Al6PAs5 [P3m1] was studied in HSE03, where its calculated min. direct gap equals 2.358 eV. Li3N [Pm-3m] (+3% uniaxial strain along [001]) was studied in r²SCAN0, where its calculated min. direct gap equals 3.410 eV. Within DFT-HSE06, HfSeH2 [Pmn21] (-1% uniaxial strain along [100]) is found to have a calculated min. direct gap of 0.859 eV, a strain energy of 0.911 meV atom⁻¹ and a longitudinal stress in uniaxial tension (+) or compression (−) of -2.356 GPa. InAl2B2As5 [R3m] was studied in DFT-HSE06, where its calculated min. direct gap equals 0.154 eV. Within DFT-HSE06, Mg3ZnO4 [Pm-3m] (+1% biaxial strain in the (001) plane) is found to have a calculated min. direct gap of 5.043 eV. Within DFT-HSE06, CaMg2P2O8 [P-3] is found to have a calculated min. direct gap of 6.804 eV. Within DFT-PBEsol, Cd4Zn3S7 [R3m] is found to have a calculated min. direct gap of 1.171 eV. Within DFT (LDA), BeCuGaS3 [Cm] (on the lattice of BeCuGaSe3) is found to have a calculated min. direct gap of 0.367 eV. Within MS-PBEl, Cs2AgIrCl6 [P-3m1] is found to have a calculated min. direct gap of 2.308 eV. Ba4SeTe3 [Cmmm] (-0.8% biaxial strain in the (001) plane) was studied in DFT-HSE06, where its calculated min. direct gap equals 2.377 eV. MgZnO2 [I41/amd] was studied in DFT-HSE06, where its calculated min. direct gap equals 4.870 eV. Measurements on MgZnO2 (alloy, P63mc) find a band gap of 4.5 eV (film). Within r²SCAN+rVV10, H6O2ICl [R3m] (-3% biaxial strain in the (0001) plane) is found to have a calculated min. direct gap of 5.043 eV.